Simulation summary

* TiSiO4 in Cmmm: GGA-PBE volume 9.4 Å^3/atom
* Al2SbAs in Pmm2, 3 + 3 superlattice: GGA-PBE volume 26.7 Å^3/atom
* trigonal ZnCdHg2S4 in P3m1, No. 156, superlattice, 1/1 stacking: Stillinger-Weber (force field) volume 23.6 Å^3/atom
* orthorhombic HfNb2TiSi8 in Amm2, No. 38: SevenNet-l3i5 (machine-learned potential) volume 15.2 Å^3/atom
* cubic Ag2O in Pn-3m, No. 224: GGA-PBEsol volume 17.3 Å^3/atom; vs experiment: volume 17.50 Å³/atom (diffraction)
* monoclinic Mo4SeTe7 in Pm, No. 6: rev-vdW-DF2 volume 24.8 Å^3/atom
* monoclinic BaSrZrTiO6 in Pm, No. 6, superlattice, 1/1 stacking: r²SCAN volume 13.6 Å^3/atom
* Fe4Sb2TeSe in P-6m2, 2 + 2 superlattice: MACE-MPA-0 (machine-learned potential) volume 17.1 Å^3/atom
* MnP-type NiGe: vdW-DF-cx volume 13.4 Å^3/atom; vs experiment: volume 13.40 Å³/atom (diffraction)
* monoclinic In3Ga3P5As in Cm, No. 8, superlattice, 1/1 stacking: GFN1-xTB (tight binding) volume 24.2 Å^3/atom
* hexagonal Ti4Ta2AlCrC4 in P-6m2, No. 187, superlattice, 1/1 stacking: GGA-PBEsol volume 12.5 Å^3/atom
* monoclinic Zr2TaNbC2N2 in Pm, No. 6, superlattice, 1/1 stacking: GGA-PBEsol volume 11.5 Å^3/atom
* Cd2SeTe in P3m1: WC volume 31.3 Å^3/atom
* orthorhombic ZrNbSi2 in Immm, No. 71: GGA-PBE volume 17.0 Å^3/atom
* orthorhombic ScVAlAs in Pmn21, No. 31: GGA-PBEsol volume 16.3 Å^3/atom
* trigonal Ni2Cu2AlIn in P3m1, No. 156, superlattice, 2/2 stacking: PW91 volume 14.1 Å^3/atom